DFT results

With r2SCAN+rVV10, we obtain for monoclinic CrAgP2Se6 (C2) a cell volume per atom of 23.3 Å³ per atom.
Calculations on tetragonal barium zirconium nitride BaZrN2 (P4/nmm) with r²SCAN yield a cell volume per atom of 18.3 Å³ per atom.
Calculations on MgPd2Ag (I4/mmm) with r²SCAN yield a cell volume per atom of 15.8 Å³ per atom.
With r²SCAN, we obtain for La2Cu2In (P4/mbm) a cell volume per atom of 24.3 Å³ per atom. In the lab, La2Cu2In (P4/mbm) shows a volume of 24.39 Å³/atom (diffraction).
Calculations on tetragonal strontium lead nitride Sr7Pb3N2 (I4/mmm) with r²SCAN yield a cell volume per atom of 31.5 Å³ per atom.
Calculations on orthorhombic strontium calcium copper germanide SrCaCuGe3 (Fmmm) with r2SCAN+rVV10 yield a cell volume per atom of 22.4 Å³ per atom.
With r2SCANh, we obtain for monoclinic PbAg40Si7O32 (Cm) a cell volume per atom of 14.3 Å³ per atom.
With r²SCAN, we obtain for trigonal barium zirconium titanium oxide Ba3ZrTi2O9 (P-3m1) a cell volume per atom of 13.4 Å³ per atom.
With r²SCAN, we obtain for Mo3B2 (P4/mbm) a cell volume per atom of 11.4 Å³ per atom.
Calculations on tetragonal Mg4Sb2Te (I-42d) with r2SCAN+rVV10 yield a cell volume per atom of 23.9 Å³ per atom.
Calculations on β-zirconium oxyphosphate with r²SCAN yield a cell volume per atom of 13.3 Å³ per atom. Measurements on it find a volume of 13.06 Å³/atom (diffraction).
With r2SCAN+rVV10, we obtain for hexagonal zirconium niobium germanide Zr3Nb2Ge3 (P63/mcm) a cell volume per atom of 18.4 Å³ per atom.
Calculations on alpha-barium aluminum pentafluoride with r²SCAN yield a cell volume per atom of 13.4 Å³ per atom. In the lab, it shows a volume of 13.55 Å³/atom (diffraction).
Calculations on trigonal yttrium scandium aluminum nitride Y8Sc18AlN27 (P3m1) with r2SCANh yield a cell volume per atom of 12.2 Å³ per atom.
Calculations on CaAl2O4 (P21/c) with r²SCAN yield a cell volume per atom of 12.5 Å³ per atom. Experimentally, it has a volume of 12.76 Å³/atom (diffraction).
With r²SCAN, we obtain for CdZn7Se8 (F-43m) a cell volume per atom of 23.5 Å³ per atom.